Calculated properties

Compound; Symmetry; Case; measured; Theory; Remark; Result
tetragonal As3 Ga1 In3 P1; #123; (001)-plane biaxial strain: -2.4%; -; MACE-MPA-0 (machine-learned potential); -; volume 21.2 Å³/atom
monoclinic Co2 Cu1 Ni1 Sn4; #12; -; -; HSE06; -; formation energy from the elements 0.08 eV atom⁻¹
trigonal C1 Cr1 N2 Nb2; #164; -; -; LDA; -; net magnetic moment μ 0.35 μ_B/atom
trigonal Ag4 Au3 Cu2 Sb3; #156; -; -; PET-MAD-S 1.6 (machine-learned potential); -; formation energy from the elements 0.21 eV atom⁻¹
Na2Li2HfS2O2; C2/m; -; -; PBEsol; -; me* 0.55 m₀
monoclinic Br2 Cl2 I2 Rb2 Te1; #12; uniaxially strained by -4.5% along [010], zero transverse strain; -; evGW0@r²SCAN; -; computed lowest direct band-gap energy E_dir 3.702 eV
tetragonal Fe1 Ge2 Sc2 Zn4; #139; (101)-layered antiferromagnetic order; -; r2SCAN; -; volume 16.9 Å³/atom
trigonal Al2 Ni3 Pd1 Sc2; #156; -; -; PBEsol; doubtful: the average over energy may be far from the value at the Fermi level itself, and can even change the other way; electronic density of states near the Fermi level (within about 0.2 eV) 0.716 states/eV per atom
monoclinic S2 Sb6 Te7; #12; -; -; rev-vdW-DF2; -; volume 31.0 Å³/atom
CuBS2; P21; +1.5% uniaxial strain along [001], other dimensions held; -; PBEsol; -; "hole effective mass mh* harmonically averaged over directions 1.363 m₀; E_strain 1.778 meV/atom; tension-positive uniaxial stress 2.602 GPa"
tetragonal Co1 Fe1 Mn1 Ni1; #119; at p = 3 GPa; -; PBEsol; -; orbital magnetic moment of the most magnetic element 0.043 Bohr magnetons
tetragonal Au1 Co2 Pd1 Pt4; #99; -; -; PBEsol; -; "electronic density of states near the Fermi level (within about 0.2 eV) 1.110 states/eV per atom; spin polarization near the Fermi level -34.12 %; maximum site-projected spin moment 1.970 Bohr magnetons"
Bi2YS4Cl; C2/m; -; -; PBEsol; -; formation energy from the elements -1.06 eV atom⁻¹
tetragonal Co2 Mn2 Y1; #139; (110)-plane biaxial strain: -1%; -; MACE-MPA-0 (machine-learned potential); -; volume 15.3 Å³/atom
RbK2Yb3S6; C2/m; -; -; HSE06; doubtful: a missing or small moment may come from starting with too little spin, or none; computed electronic band gap 0.00 eV
tetragonal Ag2 O4 Sc1; #88; +1.5% axial strain in the [001] direction; -; LDA; -; computed electronic band gap 0.00 eV
orthorhombic tin monoxide (SnO); #62; -; SnO (P4/nmm): volume 17.48 Å³/atom (diffraction); r²SCAN+rVV10; -; volume 19.1 Å³/atom
La5As3; P63/mcm; -; -; LDA; -; electronic density of states near the Fermi level (within about 0.4 eV) 0.908 states/eV per atom
hexagonal Ge1 Ni6 Zn1; #187; -; -; MACE-MPA-0 (machine-learned potential); -; formation energy from the elements -0.19 eV atom⁻¹
cubic Ga1 Hf4 Se8; #216; -; -; r2SCAN; -; formation energy from the elements -1.33 eV atom⁻¹
rhombohedral Al3 Cd2 Cr1 O8; #166; under +2.25% shear between [11-20] and [0001]; -; HSE06; -; "maximum site-projected spin moment 2.904 Bohr magnetons; E_strain 1.091 meV/atom; τ 1.445 GPa"
rhombohedral Ni2 Se3; #166; -; -; r²SCAN+rVV10; -; "D_calc 6.756 g/cm³; average nearest-neighbor distance 2.345 Å; a 3.542 Å; c-axis length 48.08 Å; mean distance d_avg of the 6 nearest atoms from the Ni site 2.373 Å"
A15 V3Ir; Pm-3n; -1.2% biaxial strain in the (110) plane; unstrained V3Ir (Pm-3n): volume 13.70 Å³/atom (diffraction); PBEsol; -; volume 13.1 Å³/atom
PtZr2S3Se3; R3; -; -; LDA; -; "hole effective mass mh* harmonically averaged over directions 0.375 m₀; median photon energy of the optical transitions 2.372 eV"